Simulation summary

Y4Sc2C3 (C2/m) was studied in hybrid DFT (HSE06), where its lowest optical phonon at the zone centre (negative if imaginary) equals 121.5 cm⁻¹.
TiC (titanium monocarbide) (I4/mmm) was studied in hybrid DFT (HSE06), where its volume equals 10.0 Å³/atom. As measured, TiC (Fm-3m) has a volume of 10.13 Å³/atom (diffraction).
Within DFT (r2SCAN), BeO (P42/mnm) is found to have a shear modulus (Hill average) of 138.2 GPa, a Young's modulus (Hill average) of 339.6 GPa, an elastic constant C11 of 345.2 GPa, an elastic constant C12 of 135.5 GPa and an elastic constant C13 of 111.6 GPa. In experiments on BeO (P63mc), the shear modulus is 161.8 GPa (polycrystal, 298 K) and the Young's modulus is 350 GPa (ceramic, 99.5% pure).
WRuCu2 (Ama2) was studied in DFT (r2SCAN), where its formation energy equals 0.23 eV/atom.
Within DFT (PBEsol), ScNiRh2B2 (Cccm) (remark: doubtful: the cell and its end members may not have kept one structure) is found to have an energy of mixing from ScRh3B2 and ScNi3B2 in the P6/mmm structure of 7.545 meV/atom.
Within r²SCAN+D3(BJ), NbS2 (niobium disulphide) (R3m) (lattice fixed to that of NbSe2) is found to have a mean distance to the nearest neighbour of 2.510 Å and a mean distance from the S site to its 3 nearest neighbours of 2.510 Å.
Ca3BAsO3 (P63/mmc) was studied in MACE-MPA-0+D3(BJ) (machine-learned potential), where its bulk modulus equals 70 GPa.
Within DFT (r2SCAN), HfMoC2 (P63/mmc) is found to have a volume of 11.2 Å³/atom.